Calculated properties

According to r2SCAN, Al$_3$Hf$_3$C$_5$ in P6$_3$/mmc, No. 194 has a bulk modulus of 213 GPa.

According to r2SCAN+rVV10, Al$_2$Os$_3$Ru$_3$MgSi$_7$ in P$\bar{1}$, No. 2 has a bulk modulus of 208 GPa.

At the r2SCAN level, Ti6Al2N in I4/mmm shows a bulk modulus of 143 GPa.

At the r2SCAN level, Ti$_{36}$Si$_{17}$BiN$_{18}$ in P$\bar{6}$m2, No. 187 shows a bulk modulus of 188 GPa.

At the r2SCAN level, Zn$_3$Ba$_4$GeF$_{16}$ in P1, No. 1 shows a bulk modulus of 51 GPa.

According to r2SCAN+rVV10, K2Sr14Ge3Te9 in P2 has a bulk modulus of 32 GPa.

According to r2SCAN+rVV10, EuSc22HfTe12S24 in Pmm2 has a bulk modulus of 55 GPa.

At the r2SCAN+rVV10 level, Ti$_2$Hf$_4$CsSi$_{10}$Te$_2$ in P$\bar{4}$m2, No. 115 shows a bulk modulus of 98 GPa.

At the r2SCAN level, Zr2V2C3 in C2/m shows a bulk modulus of 207 GPa.

According to r2SCAN, Pd$_4$LaBaRa$_2$ in P2$_1$/m, No. 11 has a bulk modulus of 31 GPa.

At the r2SCAN+rVV10 level, α-germanium nitride shows a bulk modulus of 187 GPa. As measured, it has a bulk modulus of 178 GPa (α).

At the r2SCAN level, NbGa$_3$Ra$_3$Si$_2$O$_{14}$ in P321, No. 150 shows a bulk modulus of 98 GPa.

At the r2SCAN level, Al$_2$ZnCuLiSe$_2$S$_3$ in C222$_1$, No. 20 shows a bulk modulus of 64 GPa.

At the LDA level, PtSr$_4$BO$_3$N in P4/nmm, No. 129 shows a bulk modulus of 117 GPa.

According to r2SCAN, Ga$_2$In$_2$CuO$_7$ in P6$_3$/mmc, No. 194 has a bulk modulus of 176 GPa.

According to r2SCAN, CuTi$_{12}$Li$_7$B$_{32}$Cl in R3m, No. 160 has a bulk modulus of 101 GPa.

According to r2SCAN, TaCa$_6$O$_8$ in Fm$\bar{3}$m, No. 225 has a bulk modulus of 110 GPa.

At the r2SCAN level, zinc germanium phosphide (ZnGeP$_2$) in P$\bar{4}$m2, No. 115 shows a bulk modulus of 85 GPa. Experiment gives ZnGeP2 (I-42d) a bulk modulus of 79 GPa (energy-dispersive x-ray diffraction in a diamond anvil cell).

At the r2SCAN level, ZnCu$_7$K$_2$S$_6$ in Cmm2, No. 35 shows a bulk modulus of 50 GPa.

According to r2SCAN+rVV10, Al$_2$In$_2$Pd$_7$Ni in Pm, No. 6 has a bulk modulus of 165 GPa.

According to r2SCAN, LaFrF$_4$ in Pnma, No. 62 has a bulk modulus of 56 GPa.

At the r2SCAN level, Co2Fe2O3N in Cmm2 shows a bulk modulus of 155 GPa.

According to r2SCAN, Pr$_5$CaLiC$_2$Br$_{10}$ in Cm, No. 8 has a bulk modulus of 29 GPa.

At the r2SCAN level, Hf$_2$MnLu$_2$N$_5$ in C2/m, No. 12 shows a bulk modulus of 214 GPa.

According to r2SCAN, Hf7ZrO16 in P1 has a bulk modulus of 220 GPa.

According to r2SCAN+rVV10, Ruddlesden–Popper SnCs$_2$I$_2$Cl$_2$ has a bulk modulus of 18 GPa.

At the PBEsol level, CuHf in P4/nmm, No. 129 shows a bulk modulus of 140 GPa.

At the r2SCAN level, Ga$_2$CuCa$_3$P$_3$S in R$\bar{3}$m, No. 166 shows a bulk modulus of 71 GPa.

At the r2SCAN level, delta-aluminum oxyhydroxide in Pmn2$_1$, No. 31 shows a bulk modulus of 175 GPa. In experiments on it, the bulk modulus is 162.9 GPa (single crystal, Brillouin scattering).

At the r2SCAN level, ThSr$_6$O$_8$ in Fm$\bar{3}$m, No. 225 shows a bulk modulus of 82 GPa.

At the r2SCAN level, Al$_2$GaAs$_3$ in Cc, No. 9 shows a bulk modulus of 75 GPa.

At the r2SCAN+rVV10 level, In$_2$AsP in I$\bar{4}$2d, No. 122 shows a bulk modulus of 65 GPa.